Calculated properties

crystal  symmetry  case  method  remark  result  measured
chalcopyrite ZnGeAs2  I-42d  Ga substituting for Ge, 1 in 10  HSE06 hybrid DFT  -  calculated largest eigenvalue gap in the neighborhood of the Fermi level 1.044 eV; calculated energy gap between occupied and unoccupied states 0.000 eV  undoped ZnGeAs2 (I-42d): band gap = 1.15 eV
As5Ga6Sb  P3m1  neutral O interstitial (O(i)), 36-atom cell  r2SCAN+D4  -  calculated largest eigenvalue gap in the neighborhood of the Fermi level 0.231 eV; calculated energy gap between occupied and unoccupied states 0.231 eV  -
Pb4S2Sn3Te5  P1  Li dopant on a Sn site (Li(Sn)) (next to 3 S and 3 Te), 1 in 6  HSE06 hybrid DFT  -  calculated largest eigenvalue gap in the neighborhood of the Fermi level 0.457 eV; calculated energy gap between occupied and unoccupied states 0.000 eV  -
Cu2I4Zn  I-42m  neutral I-site vacancy (V(I)), 35-atom cell  r2SCAN+D3(BJ)-ATM  -  calculated largest eigenvalue gap in the neighborhood of the Fermi level 0.942 eV; calculated energy gap between occupied and unoccupied states 0.942 eV  Cu2I4Zn (I-42m): band gap = 3.1 eV (film, optical absorption)
CaGe2O5  P-1  Rh dopant on a Ge site (Rh(Ge)) (site 1 of 3), 1 in 8  DSH  -  calculated largest eigenvalue gap in the neighborhood of the Fermi level 4.226 eV; calculated energy gap between occupied and unoccupied states 4.226 eV; net μ_spin per cell 1 μB; highest spin magnetic moment among all atomic sites 0.592 μB  -
niobium oxytriiodide (NbOI3)  C2  Br dopant on an I site (Br(I)) (site 3 of 3), 16.7% Br  rVV10  -  calculated largest eigenvalue gap in the neighborhood of the Fermi level 0.686 eV; calculated energy gap between occupied and unoccupied states 0.686 eV  -
gadolinium pyrogermanate (Gd2Ge2O7)  C2/m  -  EV93  -  calculated largest eigenvalue gap in the neighborhood of the Fermi level 3.862 eV; calculated energy gap between occupied and unoccupied states 3.862 eV  -
TiSnSSe3  P3m1  neutral Se-on-S antisite (next to 3 Ti), 36-atom cell  CAM-B3LYP  -  calculated largest eigenvalue gap in the neighborhood of the Fermi level 3.516 eV; calculated energy gap between occupied and unoccupied states 3.516 eV  -
As2Rb2Sn  Ibam  -  vdW-DF3-opt1  -  calculated largest eigenvalue gap in the neighborhood of the Fermi level 0.613 eV; calculated energy gap between occupied and unoccupied states 0.613 eV  -
Cs2PdHgCl6  I4/mmm  -  r2SCAN+D3(BJ)  -  calculated largest eigenvalue gap in the neighborhood of the Fermi level 1.204 eV; calculated energy gap between occupied and unoccupied states 1.204 eV  -
ordered Cd0.375Zn0.625Se  Pmm2  neutral H interstitial (H(i)), 32-atom cell  RS-DDH  doubtful  calculated largest eigenvalue gap in the neighborhood of the Fermi level 0.273 eV; net μ_spin per cell 0.500 μB; highest spin magnetic moment among all atomic sites 0.254 μB  -
S  P32  Be substituting for S (site 1 of 2), 1 in 27  PBEsol+D3(BJ)  -  calculated largest eigenvalue gap in the neighborhood of the Fermi level 1.596 eV; calculated energy gap between occupied and unoccupied states 1.596 eV  undoped S (orthorhombic, Fddd): band gap = 2.6 eV
Ga2InP3  P3m1  Cd dopant on a Ga site (Cd(Ga)) (site 3 of 4), 1 in 12  DFT (PBEsol)  -  calculated largest eigenvalue gap in the neighborhood of the Fermi level 0.734 eV; calculated energy gap between occupied and unoccupied states 0.000 eV  -
AgCl  R3m  -  DFT (PBEsol)  -  calculated largest eigenvalue gap in the neighborhood of the Fermi level 1.038 eV; calculated energy gap between occupied and unoccupied states 1.038 eV  AgCl (rock-salt, Fm-3m): band gap = 3.2 eV (300 K, indirect)
CsKSeF6  P312  -  DFT-LDA  -  calculated largest eigenvalue gap in the neighborhood of the Fermi level 4.504 eV; calculated energy gap between occupied and unoccupied states 4.504 eV  -
MoSSe3W  -  2D sheet  HSE06 hybrid DFT  -  calculated largest eigenvalue gap in the neighborhood of the Fermi level 2.084 eV; calculated energy gap between occupied and unoccupied states 2.084 eV  -